DFT results

Formula	Space group	System	Functional	Result	expt.
Ac$_{2}$BiTe	No. 59	-	DFT (r2SCAN)	RMS Fermi velocity v$_{F}$,rms 6.91 10⁵ m/s; a-axis plasma frequency 3.47 eV; Drude plasma frequency for E ∥ b 3.98 eV; c-axis plasma energy ħω_p 3.38 eV	-
Sr$_{3}$CrSe$_{5}$	No. 193	-	DFT (r2SCAN)	density 5.21 g cm⁻³; signed distance to the hull of all other phases (positive above) 97 meV per atom; E$_{coh}$ per atom 4.11 eV atom⁻¹; N(E$_{F}$) 0.06 per eV per atom	-
La$_{2}$MgNi$_{9}$	No. 160	(0001) face	DFT (r2SCAN)	E$_{surf}$ 1.48 J/m²	-
ordered Sc$_{0.25}$Ga$_{0.75}$N	No. 8	-	DFT (r2SCAN)	enthalpy of formation -0.89 eV atom⁻¹	-
HfTe$_{5}$	No. 63	-	Meep, on r2SCAN	wire grid polarizer contrast ratio at 365 nm 22.3 dB; wire grid polarizer transmission (365 nm) 66 %	-
kesterite-type Ag2ZnGeS4	-	-	strained cells' levels (r2SCAN, without spin-orbit coupling)	deformation potential Ξ of the conduction band 5.8 eV	-
Ti$_{5}$GeSi$_{2}$	No. 140	(211) face	DFT (r2SCAN)	E$_{surf}$ 2.15 J/m²	-
rocksalt NbC	No. 225	-	DFT (r2SCAN)	phonon-limited resistivity at 300 K along the most conductive direction (r2SCAN) 23.32 micro-ohm cm	-
InTe	No. 140	-	HSE06+D3	volume 29.8 A^3/atom	InTe (Fm-3m): volume 29.22 Å³/atom (diffraction)
tetragonal SrWO$_{4}$	-	temperature: 300	Boltzmann equation in PET-MAD, on a structure that the potential relaxed and DFT didn't	mean phonon thermal conductivity κ$_{ph}$ at 300 K from the Peierls-Boltzmann equation with a learned interatomic potential 3.04 W/m-K; κ$_{L}$ along the highest-κ$_{L}$ direction (BTE, MLIP, 300 K) 3.20 W/m-K; lowest principal lattice thermal conductivity (LTC) at 300 K from a phonon BTE calculation with a machine learning potential (MLP) 2.71 W/m-K; κ$_{L}$ anisotropy (max/min) at 300 K from the phonon BTE with an ML potential 1.18; average isotopically pure lattice thermal conductivity at 300 K (BTE, machine-learning potential) 3.06 W/m-K; average phonon linewidth-to-frequency ratio at 300 K from the Boltzmann transport equation with a machine-learned interatomic potential 2.45 %	thermal conductivity 3 W/(m K) (single crystal, 298 K)
Mg3CdS4	Pmn21	-	r2SCAN+rVV10	calculated E$_{g}$^dir 3.38 eV	-
MgTiIn$_{2}$	No. 123	(001) face	r2SCAN+rVV10	E$_{surf}$ 0.90 J/m²	-
Li$_{2}$Ca$_{2}$Si$_{5}$O$_{13}$	No. 2	-	DD-r2SCANH	DD-r2SCANH minimum direct gap minus fundamental gap 0.01 eV	-
ZnIn$_{3}$AsSe$_{4}$	No. 1	-	hybrid DFT (HSE06)	enthalpy of formation -0.64 eV atom⁻¹	-
Sr$_{5}$Ta$_{2}$O$_{10}$	No. 36	(110) face	DFT (r2SCAN)	E$_{surf}$ 0.87 J/m²	-
Hf4TiC5	R-3m	-	DFT (r2SCAN)	density 11.34 g cm⁻³; signed distance to the hull of all other phases (positive above) 29 meV per atom; E$_{coh}$ per atom 7.86 eV atom⁻¹; N(E$_{F}$) 0.12 per eV per atom	-